Simulation summary

According to HSE06@PBE, In2SnO5 (Pnma) has a computed min. direct gap of 2.455 eV.

According to GGA-PBEsol, Ba2SnTiO6 (P4/mmm) (biaxially strained by +0.5% in the (110) plane) has a computed min. direct gap of 2.031 eV.

As measured, unstrained BaZr0.5Sn0.5O3 (alloy, Pm-3m) has a band gap of 4.2 eV (UV-vis diffuse reflectance at room temperature). According to GGA-PBEsol, Ba2ZrSnO6 (Fm-3m) (constrained to the Ba2TiSnO6 lattice) has a computed min. direct gap of 4.845 eV.

Experimentally, unstrained TiO2 (anatase, I41/amd) has a smallest direct gap of 3.5 eV. At the GLLB-SC level, TiO2 (P42/nmc) (constrained to the HfO2 lattice) shows a computed min. direct gap of 3.853 eV.

According to HSE06@PBE, CaB2SnO6 (R-3) (biaxially strained by -1.5% in the (10-10) plane) has a computed min. direct gap of 5.912 eV.

In experiments on BN (hexagonal layered, P63/mmc), the smallest direct gap is 6.36 eV (film, 300 K, photocurrent excitation spectroscopy). At the HSE06@PBE level, wurtzite BN shows a computed min. direct gap of 9.912 eV.

According to MS2, a 2D form of In3GaSe4 has a computed min. direct gap of 1.820 eV.

At the r²SCAN level, ferruccite (NaBF4) (Cmcm) (biaxially strained by +2% in the (001) plane) shows a computed min. direct gap of 8.805 eV.

According to HSE06@PBE, ZnSiN2 (R3m) (-2.25% uniaxial strain along [11-20]) has a computed min. direct gap of 2.164 eV.

At the GGA-PBE level, W2SSe3 (P3m1) shows a computed min. direct gap of 1.294 eV.

According to SCAN, Li2BiNbO6 (R-3) has a computed min. direct gap of 1.753 eV.

According to HSE, O3-NaCoO2 (R-3m) (uniaxially strained by +2% along [1-100]) has a computed min. direct gap of 4.230 eV.

According to GGA-PBEsol, InSc2AlN4 (P-4m2) (biaxially strained by +0.75% in the (001) plane) has a computed min. direct gap of 1.790 eV.

At the PBE0@PBE level, In2GaAl3N6 (Cm) (uniaxially strained by -0.8% along [010]) shows a computed min. direct gap of 3.295 eV.

Measurements on unstrained LiF (Fm-3m) find a band gap of 13.6 eV (direct, at zone centre). According to GW (G₀W₀@LDA), LiF (Fm-3m) (+1.6% uniaxial strain along [001], other dimensions held) has a computed min. direct gap of 13.88 eV.

According to HSE06@PBE, Rb3BiSbCl9 (P3m1) (constrained to the Cs3BiSbCl9 lattice) has a computed min. direct gap of 3.699 eV.

According to GFN1-xTB (tight binding), GeSi5N8 (I-4) (+2% biaxial strain in the (110) plane) has a computed min. direct gap of 4.431 eV.

At the HSE06+D3(BJ) level, Cs3Rb5O4 (Cm) (Cm order with 42% unlike pairs) shows a computed min. direct gap of 1.504 eV.

According to DFT-LDA, TiSiO4 (Cmmm) (constrained to the SnSiO4 lattice) has a computed min. direct gap of 0.916 eV.

At the HSE06@PBE level, a sheet of TlGaTe2 (-0.75% uniaxial strain in its plane, at right angles to a shortest lattice vector) shows a computed min. direct gap of 1.289 eV.

According to HSE06@PBE, As2Sb2SeTe5 (Pm) (+1% biaxial strain in the (001) plane) (remark: doubtful: the step to a band edge, which was taken from another method's bands, may not hold here) has a computed min. direct gap of 0.306 eV.

At the r²SCAN level, Cd5Ge3O8 (Cm) (remark: doubtful: the gap is so narrow that the bands may be crossed or inverted) shows a computed min. direct gap of 1.283 eV.

According to GGA-PBEsol, rhombohedral CsGeBr3 (R3m) has a computed min. direct gap of 1.415 eV.

At the GW (G₀W₀@PBE) level, Ga4TeSe2S (P3m1) shows a computed min. direct gap of 1.383 eV.

At the HSE06@PBE level, InGaAlN3 (P3m1) (+3.6% [11-20] uniaxial strain, lateral dimensions fixed) shows a computed min. direct gap of 1.740 eV.

According to r2SCAN+D3(BJ), ZrSeS (P-3m1) (remark: doubtful: the gap is so narrow that the bands may be crossed or inverted) has a computed min. direct gap of 0.978 eV.

At the GGA-PBEsol level, Zn2STe (P3m1) shows a computed min. direct gap of 0.228 eV.

According to GGA-PBE, Mg2CdZn5Se8 (R3m) (biaxially strained by -1% in the (0001) plane) has a computed min. direct gap of 0.944 eV.

According to DFT-LDA, TaNbFe4Al2 (R-3m) has a computed min. direct gap of 0.225 eV.

At the DFT-LDA level, Ga3Al2P4As (R3m) shows a computed min. direct gap of 1.427 eV.

According to r²SCAN, Sr2HfSnO6 (C2/m) has a computed min. direct gap of 5.010 eV.

At the GGA-PBE level, antifluorite K2Te (biaxially strained by +1% in the (110) plane) shows a computed min. direct gap of 2.122 eV.